Computed values

When Ge_In (next to 4 P) in In2Al3P4As [No. 160] (1 of 8 replaced) is calculated with PBEsol (remark: doubtful), the computed widest gap in the density of states around EF is 0.800 eV.

When Cu_Zn (site 4 of 5) in MgZn5O6 [No. 156] (1 of 15 replaced) is calculated with PBEsol, the computed widest gap in the density of states around EF is 0.218 eV and the computed E_gap (HOMO-LUMO) is 0.000 eV.

When a neutral Ga-on-Al antisite in Ga2AlN3 [I-4m2] (30-atom cell) is calculated with HSE06@PBE, the computed widest gap in the density of states around EF is 3.677 eV and the computed E_gap (HOMO-LUMO) is 3.677 eV. Measurements on Ga2AlN3 (alloy, P63mc) find a band gap of 4.09 eV (film, photoluminescence peak).

When ordered Ge1.5Si1.5N4 [No. 6] is calculated with LAK, the computed widest gap in the density of states around EF is 4.223 eV and the computed E_gap (HOMO-LUMO) is 4.223 eV.

When ordered Mg0.25Zn0.75O [No. 38] is calculated with r2SCAN, the computed widest gap in the density of states around EF is 1.676 eV and the computed E_gap (HOMO-LUMO) is 1.676 eV. In experiments on Mg0.25Zn0.75O (alloy, P63mc), the band gap is 3.83 eV (film, optical absorption).

We ran HSE06 on ordered InSe0.75S0.25 [No. 156] (ε_biaxial = +1%, strain plane (0001)) and found that its computed widest gap in the density of states around EF is 1.034 eV and its computed E_gap (HOMO-LUMO) is 1.034 eV.

We ran LAK on Zn_Cu in KCuZrS3 [No. 63] (1 of 6 replaced) and found that its computed widest gap in the density of states around EF is 1.103 eV and its computed E_gap (HOMO-LUMO) is 0.000 eV. Experiment gives undoped KCuZrS3 (Cmcm) a band gap of 1.4 eV (powder, diffuse reflectance).

We ran PBE on a neutral Si vacancy in GeSiO4 [P21] (24-atom cell) and found that its computed widest gap in the density of states around EF is 2.071 eV and its computed E_gap (HOMO-LUMO) is 1.100 eV.

We ran PBEsol on W substituting for Nb in KNbO3 [P4mm] (under +2.25% of biaxial strain in the (001) plane, 16.7% W) and found that its computed widest gap in the density of states around EF is 1.527 eV and its computed E_gap (HOMO-LUMO) is 0.000 eV.

When As_S (site 1 of 2) in Cd3SSe2 [No. 8] (1 of 6 replaced) is calculated with PBEsol0 (remark: doubtful), the computed widest gap in the density of states around EF is 1.212 eV and the computed E_gap (HOMO-LUMO) is 1.212 eV.

We ran HSE06+D3(BJ)-ATM on wurtzite SiC and found that its computed widest gap in the density of states around EF is 3.221 eV and its computed E_gap (HOMO-LUMO) is 3.221 eV. In the lab, it shows a band gap of 3.33 eV (2H, indirect, exciton gap).

We ran HSE06 on WMoSe2Te2 [No. 156] and found that its computed widest gap in the density of states around EF is 0.546 eV and its computed E_gap (HOMO-LUMO) is 0.546 eV.

We ran HSEsol on K2WO4 [C2/m] and found that its computed widest gap in the density of states around EF is 6.098 eV and its computed E_gap (HOMO-LUMO) is 6.098 eV.

When P_S (next to 2 Ag, 1 As and 1 Hg) in AgHgAsS3 [No. 9] (5.56% P doping) is calculated with PW91, the computed widest gap in the density of states around EF is 1.085 eV and the computed E_gap (HOMO-LUMO) is 0.000 eV. Measurements on undoped AgHgAsS3 (Cc) find a band gap of 1.9 eV (powder).

When a neutral O vacancy (site 2 of 3) in GeSi3O8 [Cmmm] (24-atom cell) is calculated with PBEsol, the computed widest gap in the density of states around EF is 2.970 eV and the computed E_gap (HOMO-LUMO) is 2.970 eV.

We ran HSE06@PBE on TlAlF4 [No. 140] and found that its computed widest gap in the density of states around EF is 5.343 eV and its computed E_gap (HOMO-LUMO) is 5.343 eV.

When Si_Ga (site 2 of 2) in InGa2AlO6 [No. 146] (1 of 8 replaced) is calculated with PBE, the computed widest gap in the density of states around EF is 2.265 eV and the computed E_gap (HOMO-LUMO) is 0.000 eV.

We ran PBE+D2 on Al_Sn in berndtite (SnS2) [No. 164] (doped with 11.1% aluminum and biaxially strained by -2.4% in the (0001) plane) (remark: doubtful) and found that its computed widest gap in the density of states around EF is 1.405 eV. When SnS2 (P-3m1) is measured, the band gap is 2.1 eV (n-type).

We ran MS2 on N_C (site 4 of 4) in SnSi5C6 [No. 146] (1 of 12 replaced) and found that its computed widest gap in the density of states around EF is 2.716 eV and its computed E_gap (HOMO-LUMO) is 0.000 eV.

When Sc_Hf in Zn2HfO4 [No. 227] (1 of 4 replaced) is calculated with PW91, the computed widest gap in the density of states around EF is 2.686 eV and the computed E_gap (HOMO-LUMO) is 0.000 eV.

We ran LDA on RbBiF6 [No. 148] (ε_biaxial = +2%, strain plane (0001)) and found that its computed widest gap in the density of states around EF is 4.951 eV and its computed E_gap (HOMO-LUMO) is 2.544 eV.

When B substituting for C in Na2CO3 [C2/m] (12.5% B) is calculated with PBEsol, the computed widest gap in the density of states around EF is 3.851 eV and the computed E_gap (HOMO-LUMO) is 0.045 eV.

When a neutral Cd vacancy in a sheet of CdBiO2Cl (20-atom cell) is calculated with SCAN, the computed widest gap in the density of states around EF is 2.450 eV and the computed E_gap (HOMO-LUMO) is 0.987 eV.

We ran PBE on neutral V_O (site 2 of 2) in HfZrTi2O8 [No. 82] (24-atom supercell) and found that its computed widest gap in the density of states around EF is 2.369 eV and its computed E_gap (HOMO-LUMO) is 0.540 eV.